{"compound": "ordered Mg0.2Hg0.8Se0.2S0.8", "space_group": "No. 1", "method": "r²SCAN+rVV10", "volume [Å³/atom]": 26}
{"compound": "B8BiHgSc2Zr3", "space_group": "No. 156", "method": "r2SCAN", "volume [Å³/atom]": 13}
{"compound": "O7P2Th", "space_group": "No. 4", "method": "r2SCAN", "volume [Å³/atom]": 18}
{"compound": "normal spinel Mg2O4Sn", "method": "HSE06", "volume [Å³/atom]": 11}
{"compound": "AuCs3Na", "space_group": "No. 63", "method": "r²SCAN+rVV10", "volume [Å³/atom]": 65}
{"compound": "LaP3Zn3", "space_group": "No. 194", "method": "r²SCAN+rVV10", "volume [Å³/atom]": 20}
{"compound": "AsFeO4", "space_group": "No. 152", "method": "r²SCAN+rVV10", "volume [Å³/atom]": 14, "lab value": "AsFeO4 (P21/c): volume = 12.36 Å³/atom (diffraction)"}
{"compound": "C3Sb2Ti4", "space_group": "No. 194", "method": "r²SCAN+rVV10", "volume [Å³/atom]": 15}
{"compound": "GeLiMgS3", "space_group": "No. 162", "method": "r²SCAN+rVV10", "volume [Å³/atom]": 19}
{"compound": "BiInS3", "space_group": "P21/m", "method": "r²SCAN+rVV10", "volume [Å³/atom]": 25}
{"compound": "CuHgBe2GaTe5", "space_group": "P21", "method": "r²SCAN+rVV10", "volume [Å³/atom]": 26}
{"compound": "L12 Mn3Sb", "space_group": "Pm-3m", "method": "r2SCAN", "volume [Å³/atom]": 16}